| crystal | space group | case | method | remark | result | experimental value |
|---|---|---|---|---|---|---|
| polar orthorhombic (Pca21) ZrO2 with Ge on 3.12% of the cation sites and Ti on 3.12% of the cation sites | - | stress-free, one quasi-random Zr30GeTiO64 cell | r²SCAN+rVV10 | not checked against measurements | lattice parameter a 5.283 Å; b-axis length 5.043 Å; lattice constant c 5.069 Å | - |
| zinc blende GaN co-doped with 25% Mg and 12.5% Ta on the cation sites | - | fully relaxed Ga30Mg12Ta6N48 supercell, one special quasi-random structure | DFT-LDA | not checked against measurements | lattice parameter a 4.551 Å | - |
| wz-AlN:Zn,Zr with 8.33% Zn and 8.33% Zr as percentages of all cation sites | - | (0001) film, biaxial strain ε = -3%, one quasi-random cation arrangement in an Al40Zn4Zr4N48 cell | r2SCAN meta-GGA | not checked against measurements | lattice parameter a 3.074 Å; lattice constant c 5.121 Å | - |
| perovskite SrTiO3 with 2 In substituting for Ti and 1 O vacancy per 8 formula units | - | zero-stress geometry in P1, lowest-energy atomic arrangement found, axes chosen so that apc ≤ bpc ≤ cpc | DFT-LDA | not checked against measurements | lattice parameter a 3.870 Å; cell length b 3.901 Å; lattice parameter c 3.955 Å; V_cell/Z 59.72 Å³; average bond angle at the anions bridging octahedra 165.2 deg; maximum deviation of the cell angles from 90° 0.3 deg | - |
| wurtzite AlN with Sc on 41.7% of the cation sites | - | (0001) film at +2% biaxial strain, one quasi-random Al28Sc20N48 cell | r2SCAN meta-GGA | not checked against measurements | lattice parameter a 3.373 Å; lattice constant c 4.831 Å | - |
| wurtzite GaN with Be on 8.33% of the cation sites and Si on 8.33% of the cation sites | - | stress-free, one quasi-random Ga40Be4Si4N48 cell | r2SCAN meta-GGA | not checked against measurements | lattice parameter a 3.136 Å; lattice constant c 5.108 Å | - |
| cubic rocksalt (B1) GaN with magnesium and titanium substituting 4.17% and 4.17% of the cations, respectively | - | fully relaxed Ga44Mg2Ti2N48 supercell, one special quasi-random structure | DFT-LDA | not checked against measurements | lattice parameter a 4.189 Å | - |
| vacancy-compensated Sc-doped Pca2₁ Hf0.75Zr0.25O2, Sc on 6.25% of cation sites and vacancies on 1.56% of O sites | - | fully relaxed Hf23Zr7Sc2O63 supercell, one special quasi-random structure | r²SCAN+rVV10 | not checked against measurements | lattice parameter a 5.232 Å; b-axis length 5.029 Å; lattice constant c 5.064 Å | - |
| a (110) superlattice of perovskite SrTiO3 and LaAlO3 | - | 3 and 1 cation planes in turn, stress-free, space group Pmma, pseudocubic axes a ≤ b | DFT (PBEsol) | not checked against measurements; its symmetry isn't settled | lattice parameter a 3.862 Å; cell length b 3.862 Å; lattice parameter c 3.864 Å; V_cell/Z 57.64 Å³; average bond angle at the anions bridging octahedra 169.6 deg; maximum deviation of the cell angles from 90° 0.1 deg | - |
| zinc blende GaN with Zn on 16.7% of the cation sites and Si on 16.7% of the cation sites | - | stress-free, one quasi-random Ga32Zn8Si8N48 cell | DFT (PBEsol) | not checked against measurements | lattice parameter a 4.452 Å | - |
| cubic rocksalt (B1) GaN with 4.17% neodymium substitution on the cation sublattice | - | fully relaxed Ga46Nd2N48 supercell, one special quasi-random structure | r2SCAN meta-GGA | not checked against measurements | lattice parameter a 4.277 Å | - |
| wurtzite GaN with Mg on 8.33% of the cation sites and Sn on 8.33% of the cation sites | - | stress-free, one quasi-random Ga40Mg4Sn4N48 cell | HSE06 hybrid DFT | not checked against measurements | lattice parameter a 3.225 Å; lattice constant c 5.223 Å | - |
| perovskite (SrTiO3)_8 containing 4 substitutional Ca at Sr positions | - | single quasirandom Pm structure, (001) thin film at a biaxial misfit strain of +1%, pseudocubic lattice parameters a ≤ b | DFT (PBEsol) | not checked against measurements; for one orientation of the dopants | lattice parameter a 3.902 Å; cell length b 3.902 Å; lattice parameter c 3.814 Å; V_cell/Z 58.07 Å³ | - |
| Sc2Ni2In | No. 127 | - | r2SCAN meta-GGA | - | lattice parameter a 7.145 Å; lattice parameter c 3.309 Å | a = 7.168, c = 3.332 Å (X-ray powder diffraction) |
| rutile TiO2 with 2 Ti replaced by Y and 1 oxygen vacancy in a supercell of 16 formula units | - | lowest-energy config. found, stress = 0, SG P1, ideal rutile axes, a ≤ b | r²SCAN+rVV10 | not checked against measurements; the rutile cell is partly reconstructed; the rutile cell can't hold a distortion that may lower it | lattice parameter a 4.633 Å; cell length b 4.659 Å; lattice parameter c 3.047 Å; V_cell/Z 32.84 Å³; maximum deviation of the cell angles from 90° 2.9 deg | - |
| Nb3Bi | Pm-3n | - | r2SCAN meta-GGA | - | lattice parameter a 5.354 Å | a = 5.32 Å (powder) |
| rock salt Al0.67Sc0.33N with Mg on 8.33% of the cation sites and O on 8.33% of the anion sites | - | stress-free, one quasi-random Al28Sc16Mg4N44O4 cell | DFT (PBEsol) | not checked against measurements | lattice parameter a 4.228 Å | - |
| wz-GaN:Sr,Si with 4.17% Sr and 4.17% Si as percentages of all cation sites | - | fully relaxed Ga44Sr2Si2N48 supercell, one special quasi-random structure | HSE06 hybrid DFT | not checked against measurements | lattice parameter a 3.204 Å; lattice constant c 5.208 Å | - |
| polar o-HfO2 co-doped with cation-site Al (3.12%) and anion-site F (1.56%) | - | fully relaxed Hf31AlO63F supercell, one special quasi-random structure | DFT-LDA | not checked against measurements | lattice parameter a 5.183 Å; b-axis length 4.967 Å; lattice constant c 4.995 Å | - |
| layered hexagonal GaN alloyed with Gd (16.7% of the cation sublattice), flat layers imposed | - | fully relaxed Ga40Gd8N48 supercell, one special quasi-random structure | r²SCAN+rVV10 | not checked against measurements | lattice parameter a 3.423 Å; lattice constant c 4.801 Å | - |
| h-BN-like bulk AlN (layers kept flat) with 16.7 cat.% B filling consecutive basal planes one at a time | - | unstrained Al40B8N48 supercell | r2SCAN meta-GGA | not checked against measurements | lattice parameter a 3.182 Å; lattice constant c 4.496 Å | - |
| Heusler AgAuZn2 | - | - | r2SCAN meta-GGA | - | lattice parameter a 6.284 Å | a = 6.296 Å (L2_1 Cu2MnAl type, slow cooled to room temperature) |
| MgO in the rock-salt structure | - | coherently strained (001) film, biaxial ε∥ = -1%, I4/mmm symmetry, referred to pseudocubic axes with b ≥ a | DFT (PBEsol) | not checked against measurements | lattice parameter a 4.168 Å; cell length b 4.168 Å; lattice parameter c 4.237 Å; V_cell/Z 18.41 Å³ | - |
| cubic rocksalt (B1) Ga0.75Sc0.25N with 2.08% boron substitution on the cation sublattice | - | fully relaxed Ga35Sc12BN48 supercell, one special quasi-random structure | r²SCAN+rVV10 | not checked against measurements | lattice parameter a 4.292 Å | - |